| Crystal | Space group | Case | Functional | Remark | Result | experiment |
|---|---|---|---|---|---|---|
| dimercury difluoride | I4/mmm | - | rev-vdW-DF2 | - | cell parameter a 3.727 angstrom; lattice parameter c 10.964 angstrom | a = 3.66, c = 10.9 Å (diffraction) |
| half-Heusler niobium iron antimonide | - | - | revPBE | - | E_form -0.32 eV atom⁻¹ | - |
| Heusler Ni2MnIn | - | - | rev-vdW-DF2 | - | E_form -0.08 eV atom⁻¹ | formation enthalpy = -98 kJ/mol (give or take 0.021, by direct reaction calorimetry) |
| rock-salt rubidium hydride | - | - | optB88-vdW | - | E_form -0.30 eV atom⁻¹ | formation enthalpy = -52 kJ/mol (298 K) |
| monoclinic copper germanium sulphide | Cc | - | r2SCAN0 | - | calculated band gap 2.36 eV | band gap = 1.59 eV (exciton photoluminescence) |
| wolframite-type MgWO4 | P2/c | - | DFT-HSE06 | - | cell parameter a 4.693 angstrom; lattice parameter b 5.683 angstrom; lattice parameter c 4.917 angstrom; crystallographic angle β 90.68 degrees | a = 4.688 Å (single crystal, 293 K, single-crystal X-ray diffraction, on the paper's own axes) |
| Magnéli phase V5O9 | - | - | BLYP | - | cell volume per atom 10.5 A^3/atom | volume = 10.00 Å³/atom (diffraction) |
| MgCu2 | Fd-3m | at the r²SCAN equilibrium geometry | RPA | - | E_form -0.13 eV atom⁻¹ | formation enthalpy = -33.9 kJ/mol (MgCu2 type (C15), 298 K) |
| potassium blue bronze (K3Mo10O30) | - | - | optB88-vdW | - | cell volume per atom 14.2 A^3/atom | volume = 14.08 Å³/atom (diffraction) |
| MgCu2-type ZrV2 | - | - | RPBE | - | P-wave velocity 4.67 km/s; shear wave velocity 0.871 km/s; Debye temperature TD 115 K | Debye temperature = 219 K (Laves phase, calorimetric) |
| rock-salt calcium monoselenide | Fm-3m | - | r2SCAN+rVV10 | - | cell volume per atom 25.8 A^3/atom | - |
| dithallium sulfide | R3 | - | vdW-DF3-opt2 | - | cell parameter a 12.338 angstrom; lattice parameter c 18.152 angstrom | a = 12.2, c = 18.17 Å (distorted anti-CdI2 type, synthetic) |
| HoPt3 | Pm-3m | - | DFT-PBE | - | E_form -1.03 eV atom⁻¹ | - |
| BGSe | Pc | - | HSE06+D3 | - | cell parameter a 7.563 angstrom; lattice parameter b 6.452 angstrom; lattice parameter c 14.515 angstrom; crystallographic angle β 121.15 degrees | a = 7.625, b = 6.511, c = 14.702 Å (X-ray diffraction, on the paper's own axes) |
| AuIn2 | Fm-3m | - | optB86b-vdW | - | P-wave velocity 2.95 km/s; shear wave velocity 1.37 km/s; Debye temperature TD 159 K | Debye temperature = 187 K |
| rock-salt BaTe | Fm-3m | - | DFT-PBEsol | - | cell parameter a 6.945 angstrom | a = 7 Å (cF8) |
| pyrope garnet Mg3Al2Si3O12 | - | - | HSEsol | - | compression modulus 180 GPa | bulk modulus = 173 GPa (pyrope garnet, adiabatic) |
| ytterbium(II) telluride | Fm-3m | - | r2SCAN+D4 | the same as without the splitting, since it is a metal in r²SCAN+D4 | maximum Gamma-point phonon wavenumber with the LO-TO correction 120 cm⁻¹ | zone-centre LO phonon = 145 cm⁻¹ (IR) |
| Mn5Si3O12 | Ia-3d | - | revPBE+D3 | D3 may have made this false | calculated band gap 0.68 eV | - |
| jacobsite (manganous ferrite) | - | - | r2SCANh | - | compression modulus 179 GPa | bulk modulus = 185 GPa (spinel) |
| Ag3CuS2 | I41/amd | - | r2SCAN0 | - | cell volume per atom 18.7 A^3/atom | volume = 18.41 Å³/atom (diffraction) |
| Er-211 (Er-211) | - | - | r2SCAN+D3 | 4f moments left out | Cu spin magnetic moment ms 0.63 μ_B | - |
| calcium dicarbide | I4/mmm | - | r2SCAN+rVV10 | - | calculated minimum direct band gap 2.65 eV | - |
| beryllium orthosilicate | R-3 | - | DFT-PBEsol | - | cell volume per atom 8.9 A^3/atom | volume = 8.82 Å³/atom (diffraction) |